Calculated properties

Ti2MoCu3 [P3m1] / PET-OMat-S (machine-learned potential) (remark: without LO-TO splitting) / top zone-centre optical mode: 257 1/cm
GeSnO2 [Imma] / PBE (remark: doubtful) / harmonic mean of the directional hole effective masses: 1.277 m_e
PbZnSe2 [P3m1] / optB88-vdW / conduction-band effective mass: 0.36 m_e
SnPtS2Se2 [P2/m] / PET-OMat-S (machine-learned potential) (remark: doubtful: it includes the strain energy of another functional's geometry) / formation energy per atom: -0.38 eV/atom
TiTaWVC2 [Pm] / rSCAN / near-Fermi-level density of states (DOS, window half-width ≈ 0.4 eV): 0.409 states/eV per atom
Al2AsSb [R3m], +2.4% biaxial strain in the (10-10) plane / PBE / mean atomic volume: 27.7 Å3/atom
ZrTi3O8 [Cm] / GFN1-xTB (tight binding) (remark: doubtful) / conduction-band effective mass: 3.04 m_e
ScGaN2 [R-3m] / PBEsol / lowest Γ-point phonon frequency excluding acoustic modes (imaginary reported as negative): 135.5 1/cm
Rb4ZrSe4 [P-43m], -2% biaxial strain in the (110) plane / HSE06@PBE / calculated smallest direct gap: 3.713 eV
Fe2Co2N [P4/mmm], 5 GPa / vdW-DF-C09 / magnetization M: 1.52 μ_B/atom
cubic Cs2ZrI6 / r²SCAN / compression modulus: 10 GPa
Co2GeSi [P4/mmm] / LDA / near-Fermi-level density of states (DOS, window half-width ≈ 0.2 eV): 0.981 states/eV per atom / mean Fermi velocity ⟨vF⟩: 2.732 10⁵ m/s / spin polarization P close to the Fermi level: -45.69 % / maximum site-projected spin moment: 0.483 Bohr magnetons
alpha-Ge / LDA / mean atomic volume: 22.3 Å3/atom [experiment: volume = 22.63 Å³/atom (diffraction)]
In2S [Pn-3m] / HSE06+D4 / calculated electronic band gap: 0.00 eV
HfSnS2Se2 [P3m1] / r2SCAN+D3(BJ) / calculated electronic band gap: 0.94 eV
L12 ZnPt3, in the NiPt3 lattice / PBE / near-Fermi-level density of states (DOS, window half-width ≈ 0.4 eV): 0.762 states/eV per atom
PtBi [Pm-3m] / PBEsol / near-Fermi-level density of states (DOS, window half-width ≈ 0.2 eV): 0.418 states/eV per atom / ΔE relative to P63/mmc: 235.0 meV per atom
V3P2Se3 [P-62m] / PBE (remark: doubtful: it includes the strain energy of another functional's geometry) / formation energy per atom: -0.24 eV/atom
CoRu [P4/mmm] / PBEsol (remark: without LO-TO splitting) / top zone-centre optical mode: 216 1/cm
HfZrGe2O8 [I-4], +2.25% (100) biaxial strain / HSE06@PBE / calculated electronic band gap: 5.80 eV
Cd2SiMoO7 [Cm], -1% uniaxial strain parallel to [010] / MACE-MPA-0 (machine-learned potential) / strain energy per atom: 0.234 meV per atom / axial stress under uniaxial loading (tensile positive): -0.522 GPa
AuBiZr2O6 [P4/mmm] / LDA / mean atomic volume: 13.3 Å3/atom
CaCdMg10 [P6/mmm] / PBE (remark: doubtful) / near-Fermi-level density of states (DOS, window half-width ≈ 0.4 eV): 0.511 states/eV per atom
La2TiGaO6 [P4/mmm], 5 GPa / r2SCAN+rVV10 / mean atomic volume: 11.6 Å3/atom